DFT results

Compound, Space group, System, Functional, Remark, Result, lab value
CuCdAlS3, C2221, -, derived from a search for surface states (r²SCAN), may differ on a face or cut of like energy, semilocal Eg(surface)/Eg(bulk) 100 %, -
AgHg₂AlS₄(001) surface, No. 121, -, r²SCAN, -, γ_surf 0.19 J/m2, -
Tc₃Fe₁₃, No. 38, -, r²SCAN, -, shear modulus G 79 GPa; elastic modulus 209 GPa, -
La₂MgPd₂, No. 127, "neutral Pd monovacancy, at the Pd-rich extreme", r²SCAN, -, formation energy 1.75 eV, -
BiSc₃Te₂, No. 71, -, r²SCAN, -, compression modulus 65 GPa, -
Pt₃Bi₄Te₂(100) surface, No. 4, -, r²SCAN, -, adsorption energy of the undissociated H₂O molecule with the r²SCAN meta-GGA -0.23 eV, -
AsO2, Pnma, -, r²SCAN, -, optical dielectric constant 3.75, -
Ba₂CuIrO₆, No. 87, "double counting: following, kelvin: 600", r²SCAN+DMFT at 600 K, -, "DMFT magnetic-ion character of the band-edge states (lesser of the two edge values, 0 if there is no gap or a broad band defines it) 0.00 %", -
CeScO₃(100) surface, No. 62, -, r²SCAN, -, adsorption energy of the undissociated H₂ molecule with the r²SCAN meta-GGA -0.19 eV, -
Hf₂AlSi₂, No. 71, -, r²SCAN, -, net magnetic moment μ 0.00 μB/atom, -
Ni₅GeSe₂, No. 139, -, r²SCAN, the magnetic order is undecided, largest local moment 0.29 μ_B; volume magnetization μ0M 0.00 T; absolute value of the spin polarization at EF 0.00 %; magnetic energy difference ΔE = E_other − EFM (lowest-energy other order) -3 meV per magnetic atom, -
Ca8La8CdCo7Nb8O48, P1, -, r²SCAN+U, -, theoretical energy band gap 3.02 eV, -
monoclinic GeP, No. 12, -, HSE, -, theoretical energy band gap 1.11 eV, band gap 0.9 eV
CaSm₂FeS₅(102) surface, No. 140, -, r²SCAN, 4f levels left out, IP 4.60 eV, -
Ca₂NiPtP₂, No. 26, -, r²SCAN, -, heat of formation -1.15 eV per atom, -
Ca₂WO₅, No. 62, -, G₀W₀@r²SCAN, -, theoretical electronic energy gap Eg in the G0W0 approximation 4.73 eV, -
ZrO2, P42/nmc, (101) surface, r²SCAN, -, adsorption energy of the undissociated H₂ molecule with the r²SCAN meta-GGA -0.09 eV, -
YScO₂, No. 166, face: (0 0 1), r²SCAN, -, surface energy of the most stable (001) termination 1.14 J/m2; WF of the (001) termination with the lowest surface energy 2.83 eV, -
InGaAsP, No. 160, -, "derived from HSE06, and from the study of doping limits (r²SCAN+rVV10, against HSE06's band edges)", -, separation of the n-type and p-type Fermi-level pinning energies 2.10 eV, -
USb₂O₆, No. 12, -, r²SCAN+D4, -, net magnetic moment μ 0.00 μB/atom, -
ScRhSi, No. 62, -, r²SCAN+rVV10, -, volume 15.8 Å^3/atom, -
TmBiTe3, R3m, -, r²SCAN+U+rVV10, -, volume 33.9 Å^3/atom, -
Sc₃Ir₄Al(001) surface, No. 47, -, r²SCAN, -, γ_surf 2.13 J/m2, -
ErCu₃Se₃, No. 162, -, r²SCAN, -, compression modulus 73 GPa, -